| compound | symmetry | case | method | remark | result | experiment |
|---|---|---|---|---|---|---|
| InGaAsBi | Pmm2 | - | PBE+D3(BJ) | doubtful: it includes the strain energy of another functional's geometry | formation energy from the elements 0.0 eV/atom | - |
| BaSrHfSnO6 | Pmmm | -1.6% uniaxial strain along [010] | r2SCAN | - | volume 14 Å³/atom | - |
| Zn2STe | P3m1 | at 1.5 GPa | PET-MAD-S 1.6 (machine-learned potential) | - | lowest optical-branch frequency at the BZ center (negative for an imaginary mode) 55.77 cm⁻¹ | - |
| SiCO4 | P2_1 | - | PBE | - | electron band mass 0.57 m0 | - |
| β-copper monoiodide | P6_3mc | - | r2SCAN | - | volume 28 Å³/atom | volume 28.51 Å³/atom (diffraction) |
| MgCdZn2O4 | Amm2 | - | PBE | - | first-shell O bond distance (max.) 2.253 Å | - |
| layered perovskite Sr2MoO4 | I4/mmm | - | PBE | - | volume 15 Å³/atom | - |
| corundum-type diindium trioxide | R-3c | - | RPBE | doubtful: it includes the strain energy of another functional's geometry | formation energy from the elements -1.4 eV/atom | formation enthalpy -925.92 kJ/mol, or -1.9193 eV/atom (α, 298 K) |
| NaAlTe2 | I4/mcm | +4.5% uniaxial strain along [100], other dimensions held | GW (G0W0@PBEsol) | - | calculated energy band gap 2.2 eV | - |
| ST12 carbon | - | - | r2SCAN | - | volume 6 Å³/atom | C (Fd-3m): volume 5.67 Å³/atom (313 K, diffraction) |
| BiAsO4 (bismuth orthoarsenate) | Cmmm | - | PBEsol | - | density ρ 7.502 g/cm^3; ⟨dNN⟩ 1.934 Å; lattice parameter along the a axis 6.984 Å; lattice constant b 7.165 Å; unit-cell parameter c 3.078 Å; mean distance between the arsenic site and the 6 closest atoms 1.907 Å | BiAsO4 (monoclinic, P21/c): density 7.14 g/cm³ (298 K) |
| Ti2Ni | I4/mcm | - | r2SCAN+rVV10 | doubtful: it includes the strain energy of another functional's geometry | formation energy from the elements -0.3 eV/atom | Ti2Ni (Fd-3m): formation enthalpy -83.68 kJ/mol (298 K) |
| Al3BN4 | P-43m | - | GW (G0W0@PBEsol) | - | calculated Eg^dir 4.697 eV | - |
| PbSn4SeTe4 | I4/mmm | +1% biaxial strain in the (001) plane | PBEsol | - | volume 31 Å³/atom | - |
| HfZr3O8 | I-42m | +1.5% uniaxial strain along [110] | PBEsol | - | volume 11 Å³/atom | - |
| L10 NiFe | P4/mmm | - | r2SCAN | without LO-TO splitting | highest phonon wavenumber at q = 0 (without LO–TO splitting) 304 cm⁻¹ | - |
| Ge2SnTiO6 | R3m | - | PBEsol | - | hole effective mass (harmonic mean over directions) 2.070 m0 | - |
| Sn (elemental tin) | Ia-3 | - | PBE | - | density ρ 5.917 g/cm^3; ⟨dNN⟩ 2.884 Å; lattice parameter along the a axis 8.108 Å; minimum distance from Sn to any other atom 2.884 Å | Sn (β (white, tetragonal), I41/amd): density 7.298 g/cm³ |
| antifluorite Mg2Ge | Fm-3m | - | r2SCAN | - | melting temperature Tm 1461 K | melting point 1115 °C, or 1388 K (CaF2 type, congruent, thermal analysis) |
| InAlO3 | P63/mmc | - | PBE | - | volume 11 Å³/atom | - |
| Ba2SrTi3O9 | Cm | +1% biaxial strain in the (001) plane | PBE+U | - | calculated energy band gap 2.0 eV | - |
| SnO2 | P6322 | - | HSE06@PBE | - | calculated energy band gap 3.8 eV | SnO2 (rutile, P42/mnm): band gap 3.6 eV (direct, low temperature) |
| TiSn2Si3O12 | P2 | +1% biaxial strain in the (100) plane | PBEsol | - | first-shell Ti bond distance (max.) 1.806 Å; strain perpendicular to the (100) plane -0.346 % | - |
| hcp Tc | P63/mmc | - | PBE | - | volume 15 Å³/atom | volume 14.30 Å³/atom (diffraction) |